DFT results

## Zr2Si [I4/mcm]
SCAN results
electronic density of states near the Fermi level (within about 0.4 eV): 0.540 states/eV per atom

## ordered Hf0.5Ti0.5Cr2 [#51], 2/2 superlattice
DFT-PBEsol results
electronic density of states near the Fermi level (within about 0.4 eV): 0.699 states/eV per atom
isotropic shear modulus μ (Hill approximation): 72.50 GPa
polycrystalline Young's modulus (Hill): 194.9 GPa
VRH Poisson's ratio: 0.344
polycrystalline longitudinal sound velocity: 5.890 km/s
polycrystalline transverse sound velocity: 2.870 km/s

## cubic barium plumbate [#221]
DFT (LDA) results
electronic density of states near the Fermi level (within about 0.4 eV): 0.499 states/eV per atom

## Nb3Ti2Mo2 [#166]
WC results
electronic density of states near the Fermi level (within about 0.4 eV): 1.190 states/eV per atom

## BaPt2CuAgAu [#28], 2/2 superlattice
DFT-PBEsol results
electronic density of states near the Fermi level (within about 0.4 eV): 0.387 states/eV per atom

## Cr4Fe2AlGa [Pmmm], 1 + 1 superlattice
DFT-PBEsol results
electronic density of states near the Fermi level (within about 0.4 eV): 0.823 states/eV per atom

## MnFe3Co3Pt [#25], 1/1 superlattice
DFT-PBEsol results
electronic density of states near the Fermi level (within about 0.4 eV): 1.000 states/eV per atom
spin polarization near the Fermi level: -18.36 %
maximum atom-resolved spin moment: 2.765 Bohr magnetons

## Sc2GeTe [#166]
DFT (LDA) results
electronic density of states near the Fermi level (within about 0.4 eV): 0.256 states/eV per atom

## ZrTiSi2 [Pmn21]
DFT-PBEsol results
electronic density of states near the Fermi level (within about 0.4 eV): 0.367 states/eV per atom

## BaCa2Mg [#99]
OFR2 results
electronic density of states near the Fermi level (within about 0.4 eV): 1.106 states/eV per atom

## TaSi [#62]
DFT-PBEsol results
electronic density of states near the Fermi level (within about 0.4 eV): 0.531 states/eV per atom

## MnP-type rhodium germanide
DFT (r2SCAN) results
electronic density of states near the Fermi level (within about 0.4 eV): 0.446 states/eV per atom

## Pt5Sn [Cmmm]
DFT-PBEsol results
electronic density of states near the Fermi level (within about 0.4 eV): 0.794 states/eV per atom

## Fe2Pt2NiAuCu2 [#115], 2/2 superlattice
r2SCAN+rVV10 results
electronic density of states near the Fermi level (within about 0.4 eV): 0.442 states/eV per atom
spin polarization near the Fermi level: -46.48 %
maximum atom-resolved spin moment: 3.379 Bohr magnetons

## NbS2 (niobium disulphide) [#160]
DFT (LDA) results
electronic density of states near the Fermi level (within about 0.4 eV): 0.558 states/eV per atom

## Al6N3P2As [#6]
DFT-PBEsol results
electronic density of states near the Fermi level (within about 0.4 eV): 0.058 states/eV per atom

## Y2Ag2SiGe [#164], 2/2 superlattice
hybrid DFT (HSE06) results
remark: doubtful: the k-mesh, or the interpolation on it, may be too coarse
electronic density of states near the Fermi level (within about 0.4 eV): 0.230 states/eV per atom

## L21 FeCo2Ge
DFT (LDA) results
electronic density of states near the Fermi level (within about 0.4 eV): 1.049 states/eV per atom
spin polarization near the Fermi level: -64.37 %
maximum atom-resolved spin moment: 2.891 Bohr magnetons

## VNiGe [#187]
DFT (r2SCAN) results
electronic density of states near the Fermi level (within about 0.4 eV): 0.989 states/eV per atom

## ScCoB2 [Amm2]
DFT (r2SCAN) results
remark: doubtful: it relaxed to a cell whose proportions differ from the given one's by over 8%
electronic density of states near the Fermi level (within about 0.4 eV): 0.487 states/eV per atom
isotropic shear modulus μ (Hill approximation): 69.25 GPa
polycrystalline Young's modulus (Hill): 180.2 GPa
highest zone-center phonon frequency of the computed cell: 992.9 cm-1
VRH Poisson's ratio: 0.301
polycrystalline longitudinal sound velocity: 7.409 km/s

## CoNiAlSi2 [#10], 1/1 superlattice
DFT (LDA) results
electronic density of states near the Fermi level (within about 0.4 eV): 0.248 states/eV per atom

## HfZrFe7 [#8], 1/1 superlattice
DFT-PBEsol results
electronic density of states near the Fermi level (within about 0.4 eV): 1.052 states/eV per atom
spin polarization near the Fermi level: -20.66 %
maximum atom-resolved spin moment: 2.126 Bohr magnetons

## MoCoNi2 [#123]
rSCAN results
electronic density of states near the Fermi level (within about 0.4 eV): 1.244 states/eV per atom

## Ca4Pt4ZnCd [#47], 1/1 superlattice
DFT (LDA) results
electronic density of states near the Fermi level (within about 0.4 eV): 0.391 states/eV per atom

## TiNi2SiGe [#123], 2/2 superlattice
DFT-PBEsol results
electronic density of states near the Fermi level (within about 0.4 eV): 0.722 states/eV per atom

## Mo2RhCu5 [#38]
DFT (r2SCAN) results
electronic density of states near the Fermi level (within about 0.4 eV): 0.780 states/eV per atom

## Au2NiRhO4 [R-3m], 2 + 2 superlattice
DFT-PBEsol results
electronic density of states near the Fermi level (within about 0.4 eV): 0.371 states/eV per atom
spin polarization near the Fermi level: 33.56 %
maximum atom-resolved spin moment: 0.709 Bohr magnetons

## MnFeNi4GaSi [#123], 1/1 superlattice
hybrid DFT (HSE06) results
electronic density of states near the Fermi level (within about 0.4 eV): 0.264 states/eV per atom
spin polarization near the Fermi level: 1.64 %
maximum atom-resolved spin moment: 3.905 Bohr magnetons

## Zr6MnInBi [P-6]
revTPSS results
electronic density of states near the Fermi level (within about 0.4 eV): 1.087 states/eV per atom

## Zr3Ta3AlIr [#146], 1/1 superlattice
hybrid DFT (HSE06) results
electronic density of states near the Fermi level (within about 0.4 eV): 0.451 states/eV per atom

## L10 CoNi [#123], 1/1 superlattice
TM results
electronic density of states near the Fermi level (within about 0.4 eV): 0.943 states/eV per atom
spin polarization near the Fermi level: -68.98 %
maximum atom-resolved spin moment: 1.767 Bohr magnetons
experiment: CoNi (alloy, Fm-3m): ordered moment = 1.8 μB (for Co, neutron diffuse scattering)

## SrLaCo [Cmcm]
optB86b-vdW results
electronic density of states near the Fermi level (within about 0.4 eV): 1.428 states/eV per atom